Calculated properties

pyrite-type GeN2, -1% strain applied along the [111] axis
functional: r2SCANh
computed band gap: 3.89 eV

CdGeP2 chalcopyrite, under biaxial strain of +4.5% in the (001) plane, other dimensions fixed
functional: HSE06
mean distance to the nearest neighbour: 2.461 Å
shortest distance from Cd to its first shell of neighbours: 2.666 Å
longest distance from Cd to its first shell of neighbours: 2.666 Å

Mo2ZrO8 (C2/m), -0.8% strain applied along the [001] axis
functional: HSE06+D3(BJ)
computed smallest direct gap: 4.453 eV

Cu2Ag2Co (I4/mmm), (001) in-plane biaxial strain of +1%
functional: r2SCAN
density of states within about 0.2 eV of the Fermi level: 0.392 states/eV per atom
spin polarisation near the Fermi level: -28.67 %
largest spin moment on one atom: 1.852 μB
orbital moment of the most magnetic element: 0.084 μB
energy relative to the unstrained cell: 0.673 meV/atom
mean in-plane stress, positive in tension: 0.717 GPa

HfVMoGa4 (I-4m2)
functional: PET-OMAD-S (machine-learned potential)
bulk modulus: 144 GPa

cubic TaScPb2O6
functional: TASK
computed band gap: 4.04 eV

Sr2CuTeO6 (I4/m)
functional: PBEsol
largest spin moment on one atom: 0.603 μB
expt.: ordered moment 0.69 μB (tetragonal double perovskite, powder, for Cu, 1.5 K, neutron diffraction)

Sn2PbSrO6 (I-42m), (100) in-plane biaxial strain of +1.5%
functional: r2SCANh
computed smallest direct gap: 3.341 eV
median energy of the optical transitions: 8.631 eV

C3H6N8 (P-1), P = 1.5 GPa
functional: HSE06+D3(BJ)
remark: doubtful
hole mass (harmonic mean over directions): 3.100 m_e

SnGe3Si6 (R3m)
functional: r2SCAN
lattice constant a: 3.974 Å
lattice constant c: 48.78 Å
density: 3.772 g/cm³
mean distance to the nearest neighbour: 2.398 Å

Sn2Mg2P3As (C2)
functional: r2SCAN
formation energy: -0.41 eV/atom

Co2B (I4/mcm), +0.5% uniaxial strain along [110]
functional: optB86b-vdW
computed band gap: 0.00 eV
expt.: unstrained Co2B (I4/mcm): band gap 0 eV (a metal, no gap)